Simulation summary

Sr4IrBi (space group C2/c) was studied in DFT (r2SCAN), where its volume equals 36.6 Å³ per atom.
SrHfP<sub>2</sub> (space group R3m) was studied in DFT (r2SCAN), where its volume equals 23.0 Å³ per atom.
Within DFT (r2SCAN), BaLa<sub>2</sub>F<sub>8</sub> (space group P4/mmm) is found to have a volume of 19.0 Å³ per atom.
YRhPt<sub>4</sub> (space group Cmmm) was studied in DFT (r2SCAN), where its volume equals 17.7 Å³ per atom.
Mg4Pd3Ag (space group R-3m) was studied in DFT (r2SCAN), where its volume equals 16.3 Å³ per atom.
Within DFT (r2SCAN), half-Heusler TbNiSb is found to have a volume of 21.2 Å³ per atom. In the lab, TbNiSb (F-43m) shows a volume of 21.11 Å³/atom (diffraction).
Li3Sc3RhO8 (space group R-3m) was studied in DFT (r2SCAN), where its volume equals 10.6 Å³ per atom.
Within DFT (r2SCAN), CaCoNiAs<sub>2</sub> (space group I-4m2) is found to have a volume of 16.3 Å³ per atom.
Within DFT (r2SCAN), LaMgZn2Al (space group I-4m2) is found to have a volume of 21.2 Å³ per atom.
Li<sub>2</sub>NbCl<sub>6</sub> (space group Pnnm) was studied in DFT (r2SCAN), where its volume equals 22.3 Å³ per atom.
NaCaBrCl<sub>2</sub> (space group P2<sub>1</sub>/m) was studied in r2SCAN+rVV10, where its volume equals 28.5 Å³ per atom.
Within r2SCAN+rVV10, TlAcOBr<sub>2</sub> (space group P4/nmm) is found to have a volume of 31.3 Å³ per atom.
Tb<sub>2</sub>Au<sub>2</sub>Sn (space group P4/mbm) was studied in DFT (r2SCAN), where its volume equals 23.5 Å³ per atom.
Within r2SCAN+rVV10, Cs<sub>2</sub>CeP<sub>2</sub>S<sub>7</sub> (space group C2) is found to have a volume of 29.5 Å³ per atom.
NdZnSbO (space group P4/nmm) was studied in DFT (r2SCAN), where its volume equals 20.8 Å³ per atom.
Within r2SCAN+rVV10, Sr2LaSnO (space group P4/mmm) is found to have a volume of 26.2 Å³ per atom.